Calculated properties

TlCu2Se2 (I4/mmm) by r2SCAN → density 7.635 g/cm³, mean distance to the nearest neighbour 2.645 Å, lattice constant a 3.858 Å, lattice constant c 14.30 Å, mean distance from the Cu site to its 8 nearest neighbours 2.590 Å [observed: a = 3.857, c = 14.038 Å]
CrAgS2 (R3m), +1% uniaxial deformation along [0001] by r2SCAN → volume 18.3 Å³ per atom [observed: unstrained CrAgS2 (R3m): volume 17.93 Å³/atom (4 K, diffraction)]
VWC2 (Pmm2), (001) plane strained biaxially by +2% by MACE-MPA-0 (machine-learned potential) → energy relative to the unstrained cell 17.93 meV/atom, mean in-plane stress, positive in tension 14.26 GPa
TaWRu (P3m1) by PET-OMat-S (machine-learned potential) → energy of formation 0.17 eV per atom
Pb2RbPBr2 (P-6m2), (0001) plane strained biaxially by -2% by PET-MAD-S 1.6 (machine-learned potential) → volume 31.5 Å³ per atom
thortveitite-type In2Ge2O7 (C2/m) by PBE+D3 → mean electron mass 0.22 electron masses
In2S2Se (P-3m1), same cell size and shape as Sc2S2Se by LDA → theoretical band gap 0.00 eV
Cd2MgS2Se (P3m1) by PBE → volume 26.3 Å³ per atom
fcc Ni, +1.5% biaxial strain parallel to (001), zero out-of-plane strain by WC → net moment 0.66 μB per atom [observed: unstrained Ni (fcc, Fm-3m): saturation moment per atom 0.6 μB]
SnMgO2 (Aem2) by GLLB-SC → mean electron mass 0.44 electron masses
CoNi3Si4 (Pm), +4.5% shear strain between [100] and [010] by PBE → mean distance to the nearest neighbour 2.275 Å, shortest distance from Co to its first shell of neighbours 2.264 Å, longest distance from Co to its first shell of neighbours 2.405 Å
ordered Ge0.125Si0.875C (P3m1), -2.25% axial strain along [0001] at fixed cross-section by PET-OMat-S (machine-learned potential) → energy relative to the unstrained cell 9.139 meV/atom, uniaxial stress, positive in tension -12.32 GPa
LiO4I (I41/a) by PBE → shear modulus (Hill average) 9.65 GPa, Young's modulus (Hill average) 23.66 GPa, elastic constant C11 49.30 GPa, elastic constant C12 27.30 GPa, elastic constant C13 11.61 GPa
Al6CuIr (P-6m2), at 7.5 gigapascals by PBEsol → density of states within about 0.2 eV of the Fermi level 0.316 states/eV per atom
Sc2InGaO6 (R3), R3 order with 12% unlike pairs by PW91 (remark: doubtful: it includes the strain energy of another functional's geometry) → energy of formation -2.62 eV per atom
SnSi2Ge3 (P3m1), +1% uniaxial deformation along [0001] by SevenNet-l3i5 (machine-learned potential) (remark: without LO-TO splitting) → top optical phonon 331 cm⁻¹
AlN (Fm-3m) by HSE06 → theoretical band gap 5.97 eV [observed: AlN (phase not stated): band gap 5.9 eV (298 K, listed as indirect)]
LiTaO3 (R-3c) by r2SCAN → volume 10.6 Å³ per atom [observed: LiTaO3 (R3c): volume 10.57 Å³/atom (293 K, diffraction)]
beta-GaS (P63/mmc), +3% biaxial strain in the (0001) plane, other dimensions held by r²SCAN+D3(BJ) → energy relative to the unstrained cell 17.58 meV/atom, mean in-plane stress, positive in tension 4.080 GPa
ordered In0.5Ga0.25Al0.25P (Cm), (001) plane strained biaxially by -1% by PBEsol (remark: doubtful) → mean electronic relative permittivity 10.22, long-wavelength refractive index (mean over directions) 3.196
Cs2AgSbI6 (Fm-3m) by CHGNet 0.3.0 (machine-learned potential) → volume 44.8 Å³ per atom
rhombohedral BiAlO3 (R3c), -1.2% uniaxial strain along [0001] by PW91 → mean electron mass 0.42 electron masses
InNa3 (I4/mmm), at 6 gigapascals by PBEsol → density of states within about 0.2 eV of the Fermi level 0.455 states/eV per atom, mean Fermi velocity 6.411 10⁵ m/s
NbPb2LaO6 (Amm2), +1.5% biaxial strain parallel to (001), zero out-of-plane strain by PBE → theoretical smallest direct gap 3.052 eV